Ta3B4 (Immm): theory against experiment

### Volume
| source | value | notes |
|---|---|---|
| expt. | 10.30 Å³/atom | diffraction |
| SevenNet-l3i5 (machine-learned potential) | 10.46 Å³/atom | calculated |
| SCAN+rVV10 | 10.18 Å³/atom | calculated |
| DFT (r2SCAN) | 10.3 Å³/atom | calculated |
| SevenNet-0 (machine-learned potential) | 10.45 Å³/atom | calculated |
| hybrid DFT (HSE06) | 10.26 Å³/atom | calculated |
| MS-PBEl | 10.28 Å³/atom | calculated |
| PET-OMat-S (machine-learned potential) | 10.42 Å³/atom | calculated |
| r2SCAN+rVV10+SOC | 10.23 Å³/atom | calculated |
| DFT (PBE) | 10.34 Å³/atom | calculated |
| r2SCAN+SOC | 10.29 Å³/atom | calculated |
| SOGGA | 10.17 Å³/atom | calculated |
| MACE-MPA-0 (machine-learned potential) | 10.45 Å³/atom | calculated |
| DFT (PBEsol) | 10.2 Å³/atom | calculated |
| r2SCAN-L | 10.37 Å³/atom | calculated |

### Density
| source | value | notes |
|---|---|---|
| expt. | 13.6 g/cm³ | given as specific gravity |
| expt. | 13.69 g/cm³ | D7b, X-ray density |
| DFT (r2SCAN) | 13.49 g/cm³ | calculated |
| DFT (PBEsol) | 13.61 g/cm³ | calculated |
| DFT (PBE) | 13.34 g/cm³ | calculated |